First-principles data

Crystal & Space group & Case & Method & Remark & Result & experimental value \\
\hline
orthorhombic TiPt4 & Imma & (100) surface plane, 7.9 Å slab & HISS & - & density of states within about 0.2 eV of the Fermi level 0.459 states/eV per atom & - \\
trigonal InSb2Se3 & P-3m1 & point defect As(Sb) (3-fold site), sublattice concentration 1/12 & LDA & doubtful: it includes the strain energy of another functional's geometry & substitution energy -0.06 eV & - \\
tetragonal Cu2STe & P4mm & 2D sheet, 3-layer stack & LDA & doubtful & work function 6.12 eV & - \\
HfPt3Pd4 & C2/m & Ti substituting for Hf, 1 in 4 & r2SCAN+rVV10 & - & density of states within about 0.4 eV of the Fermi level 0.790 states/eV per atom & - \\
tetragonal Ba2CoZnN & P4/mmm & point defect Mg(Co), sublattice concentration 1/6 & GGA-PBEsol & - & substitution energy 0.71 eV & - \\
trigonal Hf3Ti2VN6 & P3m1 & point defect Va(Ti)⁰ (site 2 of 2), 48-atom supercell, elemental reference states & TM & doubtful: it includes the strain energy of another functional's geometry & formation energy 3.46 eV & - \\
orthorhombic HfZr3SiC2 & Cmcm & - & PET-MAD-S 1.6 (machine-learned potential) & - & volume 15.9 Å³ per atom & - \\
rhombohedral Hf2IrAl3 & R-3m & point defect Hf(Al)⁰, 24 atoms/cell & GGA-PBEsol & - & density of states within about 0.4 eV of the Fermi level 0.718 states/eV per atom & - \\
orthorhombic ScNiCu & Cmcm & (100) surface plane, 5.9 Å slab & LDA & - & density of states within about 0.2 eV of the Fermi level 0.633 states/eV per atom & - \\
tetragonal Mg2MnCoNi4N2 & I4/mmm & - & r²SCAN & not the ground state; doubtful: two programs disagree under PBEsol & Young's modulus (Hill average) 206.6 GPa; largest spin moment on one atom 3.328 μB; Poisson's ratio (Hill average) 0.298; longitudinal speed of sound in a polycrystal 6.613 km/s & - \\
AuIn2 & I4/mcm & - & HSE03 & - & computed band gap 0.00 eV & AuIn2 (Fm-3m): band gap 0 eV (a metal, no gap) \\
Zr2Ge & - & (100)-oriented slab, t ≈ 8 Å, outermost Ge atoms replaced with Sb & GGA-PBEsol & - & work function 3.80 eV & - \\
orthorhombic In2GaAl2As5 & Imm2 & - & r2SCAN+D4 & - & volume 24.7 Å³ per atom & - \\
BaSb2O4 & C2/m & - & rev-vdW-DF2 & - & formation energy -2.01 eV per atom & - \\
monoclinic Li2CaBr4 & C2/m & point defect S(Br) (3-fold site), sublattice concentration 1/20 & LDA & - & net spin moment of the cell 1 μB; largest spin moment on one atom 0.820 μB & - \\
Hf2CSi & P63/mmc & (11-20) surface, 4.9 Å film & LDA & - & work function 3.16 eV & - \\
cubic SrCaY4O8 & F-43m & - & HSE06 & - & volume 16.2 Å³ per atom & - \\
tetragonal Ca2YAg & P4mm & - & HSE06 & - & density of states within about 0.2 eV of the Fermi level 0.888 states/eV per atom; mean Fermi velocity 3.465 10⁵ m/s & - \\
orthorhombic NbReS2Te2 & Imm2 & (110) surface plane, 10.2 Å slab & HSE06 & doubtful: it includes the strain energy of another functional's geometry & surface energy 0.39 J/m² & - \\
Ti5O & C2/c & - & OFR2 & doubtful: it includes the strain energy of another functional's geometry & formation energy -1.00 eV per atom & - \\
Ta5Nb3Co8 & Cm & - & MACE-MPA-0 (machine-learned potential) & - & volume 14.3 Å³ per atom & - \\
HfTa2Nb2 & - & (0001)-oriented slab, around 10 Å in thickness, indices relative to the ordered structure's axes, outermost Ta exchanged for Mo & PBEsol+DMFT & - & largest lasting moment of a d shell in the paramagnet 0.193 μB; largest instantaneous moment of a d shell 1.810 μB; mass enhancement of the quasiparticles 1.086 & - \\
TlSe-type InGaTe2 & I4/mcm & Pt substituting for Ga, 1 in 8 & r²SCAN & - & computed gap between filled and empty levels 0.000 eV & - \\
orthorhombic Cd2SSe & I212121 & point defect Bi(S) (site 1 of 2), sublattice concentration 1/8 & r²SCAN & - & lattice constant a 6.020 Å; lattice constant b 5.989 Å; lattice constant c 24.59 Å; mean distance from the doped site to its 4 nearest neighbours 2.825 Å; change in volume per atom 2.438 % & - \\
U3O8 & Cmmm & - & PBEsol+U & doubtful & density of states within about 0.4 eV of the Fermi level 0.256 states/eV per atom; spin polarisation near the Fermi level 90.99 % & - \\
cubic TaW2Mo & F-43m & (110) surface plane, 9.0 Å slab & rev-vdW-DF2 & - & work function 4.87 eV & - \\
monoclinic In4AlP2Sb3 & Cm & (010) surface plane, 8.7 Å slab & HISS & - & ionization potential 5.47 eV & - \\
monoclinic GdCoB2 & Cc & - & GGA-PBEsol & - & mean distance from B to its nearest neighbour 1.675 Å & - \\
Fe4Pt2Pd3 & C2/m & (100) surface, 4.0 Å film & r²SCAN & - & mean distance to the nearest neighbour 2.506 Å; distance between the film's outermost nuclei 2.655 Å; shortest distance between two atoms 2.425 Å & - \\
trigonal Au2Cu2Sn3Bi & P3m1 & point defect C(i)⁰, 32-atom supercell, elemental reference states & SOGGA & doubtful: it includes the strain energy of another functional's geometry & formation energy 3.68 eV & - \\
orthorhombic HfTa5Mn6 & Cmmm & - & optPBE-vdW & - & density of states within about 0.4 eV of the Fermi level 0.536 states/eV per atom & - \\
orthorhombic Pd2In & Pnma & (100) surface plane, 5.6 Å slab & r²SCAN & - & work function 4.39 eV & - \\